Calculated properties

GGA-PBEsol run on TaWHf2C4 [C2/m] finished: K0 = 309 GPa
MACE-MPA-0 (machine-learned potential) run on Co3AlCu2 [Amm2] finished: K0 = 144 GPa
HSE03 run on Lu2MgS3 [P-3m1] finished: K0 = 92 GPa
r²SCAN run on Ni2Cu5Co [I4/mmm] finished: K0 = 176 GPa
PET-OMat-S (machine-learned potential) run on Ni6CoW [P4/mmm] finished: K0 = 213 GPa
HSE run on 3C-Ag finished: K0 = 88 GPa; vs experiment: bulk modulus 104 GPa (single crystal, 300 K, ultrasonic pulse-echo)
PET-OMat-S (machine-learned potential) run on CrAg3Te4 [Imm2] finished: K0 = 15 GPa
GGA-PBEsol run on CdGa7 [Fm-3m] finished: K0 = 61 GPa
SevenNet-l3i5 (machine-learned potential) run on Ni12WMg3 [P4/mmm] finished: K0 = 157 GPa
r²SCAN run on AgV7 [Im-3m] finished: K0 = 188 GPa
PET-OMat-S (machine-learned potential) run on Zn2TlRbAs2 [P-3m1] finished: K0 = 33 GPa
SevenNet-0 (machine-learned potential) run on Pt4Co3Fe2 [C2/m] finished: K0 = 190 GPa
GGA-PBEsol run on MgCaSrPAs [Cmc2_1] finished: K0 = 46 GPa
SevenNet-l3i5 (machine-learned potential) run on AgKO2 [C2/m] finished: K0 = 39 GPa
GGA-PBEsol run on HfCoMnSi2 [I-4m2] finished: K0 = 199 GPa
PET-OMat-S (machine-learned potential) run on In2AlMnSr [P4/mmm] (remark: not the ground state) finished: K0 = 53 GPa
SevenNet-l3i5 (machine-learned potential) run on In3AuP2Te2 [P-4m2] finished: K0 = 46 GPa
LDA run on InSrBa2O [P4/mmm] finished: K0 = 44 GPa
MEAM (force field) run on NiCo2Fe9 [P4/mmm] finished: K0 = 189 GPa
EAM (force field) run on Ti2TaMoCu2 [P4mm] finished: K0 = 125 GPa
PET-OMat-S (machine-learned potential) run on Y3Ru2Sn [P4/mmm] finished: K0 = 86 GPa
r²SCAN run on InFeY3 [Pm-3m] finished: K0 = 54 GPa
GGA-PBEsol run on IrTa7 [Pm-3] finished: K0 = 235 GPa
r²SCAN run on TaMoCo8Al2 [P3m1] (remark: doubtful) finished: K0 = 182 GPa